Simulation summary

Within r2SCAN, a (110)-oriented surface of BiCu₃S₄ [Pmn2₁] is found to have a vacuum work function of 5.6 eV.
CsLi₂(OH)₃ [Cmcm] was studied in HSE06, where its calculated minimum direct band gap equals 5.80 eV.
Within r2SCAN, SrPdSn₃ [I4mm] is found to have an atomic volume of 26 A^3/atom. Measurements on it find a volume of 25.77 Å³/atom (diffraction).
Within the RPA on formation and cohesion (on r2SCAN's orbitals), rock salt CeN is found to have a RPA formation energy of -1.578 eV atom⁻¹. Measurements on it find a formation enthalpy of -78 kcal/mol (298 K).
Within G0W0 with the Wannier-Mott model (from r2SCAN), InTeSe [P21/c] (remark: estimated for the indirect exciton, with the direct one at 1.46 eV, and with the binding by the Wannier-Mott model) is found to have a calculated G0W0+BSE optical gap of 1.32 eV.
Within r2SCAN, Zr₄Ti₃ [P6̄] is found to have a bulk modulus B0 of 92 GPa.
Within HSE06, Sr₃Al₂O₆ [R3̄] is found to have a calculated minimum direct band gap of 4.93 eV. In the lab, Sr3Al2O6 (Pa-3) shows a band gap of 6.3 eV.
orthorhombic BaZn₂As₂ was studied in G0W0 from HSE06 with spin-orbit coupling, where its E_inv (G0W0, negative for inverted bands) equals 1.59 eV and its classification margin from one-shot GW equals 1.59 eV.
A (102)-oriented surface of BaYTl₂ [P4/mmm] was studied in r2SCAN, where its vacuum work function equals 3.1 eV.
Be₂Si₂AsP₃ [C2] was studied in r2SCAN, where its mass density equals 2.92 g cm⁻³, its energy relative to competing phases equals 4 meV atom⁻¹ and its E_coh per atom equals 4.15 eV atom⁻¹.
HgAsP [R3m] was studied in r2SCAN+rVV10, where its elastic shear modulus equals 15 GPa and its elastic modulus (E) equals 39 GPa.
Within r2SCAN, a (210)-oriented surface of Co₂Ge [Pnma] is found to have a vacuum work function of 4.7 eV.
Hf3ZrO8 [P1] was studied in HSE06, where its calculated minimum direct band gap equals 6.09 eV, its mass density equals 9.35 g cm⁻³ and its energy relative to competing phases equals 23 meV atom⁻¹.
Within r2SCAN+rVV10, VRe₂O₉ [Cmc2₁] is found to have an elastic shear modulus of 25 GPa and an elastic modulus (E) of 61 GPa.
Within r2SCAN+U, MgW₂O₆ [Pmn2₁] is found to have an atomic volume of 12 A^3/atom.
Fe₆CoGe [R3̄m] was studied in r2SCAN, where its magnetisation μ_0M computed with the r²SCAN functional equals 2.12 T, its magnetocrystalline anisotropy field from self-consistent r2SCAN calculations equals 1.0 T, its theoretical limit of the maximum energy product (self-consistent r2SCAN) equals 890 kJ/m³ and its self-consistent r2SCAN magnetic hardness parameter equals 0.48.
A (110)-oriented surface of FeB-type ZrGe was studied in r2SCAN, where its E_surf equals 1.5 J/m2.
Within r2SCAN, YFe₄Al₈ [I4/mmm] is found to have a mass density of 4.62 g cm⁻³, an energy relative to competing phases of -28 meV atom⁻¹, an E_coh per atom of 4.34 eV atom⁻¹ and a DOS at the Fermi level of 0.48 per eV per atom.
CaMg9Al3 [C2/m] was studied in r2SCAN, where its mass density equals 1.97 g cm⁻³, its energy relative to competing phases equals 34 meV atom⁻¹, its E_coh per atom equals 2.23 eV atom⁻¹ and its DOS at the Fermi level equals 0.40 per eV per atom.
Ca₂Sn₃O₈ [C2/m] was studied in r2SCAN, where its atomic volume equals 14 A^3/atom.
Within r2SCAN, the (01-12) surface of palmierite-type Ba3Nb2O8 [R-3m] is found to have an E_surf of 0.7 J/m2.
Within r2SCAN+U, a (110)-oriented surface of kosmochlor (NaCrSi₂O₆) is found to have an E_vac − E_VBM of 6.2 eV.
Zn₂GeSiN₄ [P2₁] was studied in a fit to the RPA's screening (on r2SCAN's bands), where its inverse screening length μ equals 1.43 Å⁻¹.
Within r2SCAN+rVV10, OsVTe₃ [P2₁/m] is found to have a calculated band gap of 0.0 eV.
Within r2SCAN, PrCuAl₃ [I4mm] is found to have a heat of formation of -0.5 eV atom⁻¹.
Sr₂GeO₄ [P3̄m1] was studied in r2SCAN, where its mass density equals 4.31 g cm⁻³, its energy relative to competing phases equals 126 meV atom⁻¹ and its E_coh per atom equals 5.31 eV atom⁻¹.
Within HSE06, TlGe₃SbTe₅ [Cm] is found to have a calculated band gap of 0.3 eV.
Pr₃Co₃Ga [Cmcm] was studied in r2SCAN (remark: 4f moments left out), where its net magnetization equals 0.0 Bohr magnetons per atom.
Within r2SCAN, CaAl2Si2-type BaMg₂As₂ is found to have an elastic shear modulus of 37 GPa and an elastic modulus (E) of 88 GPa.
Within r2SCAN, Na₅InCl₈ [Cmmm] is found to have a heat of formation of -1.9 eV atom⁻¹.
Within r2SCAN, Ti₆PdGe [Pm3̄] (remark: the magnetic order is undecided) is found to have a net magnetization of 0.1 Bohr magnetons per atom.
Sr2CuF6 [Cmce] was studied in r2SCAN+U+rVV10, where its calculated band gap equals 3.7 eV.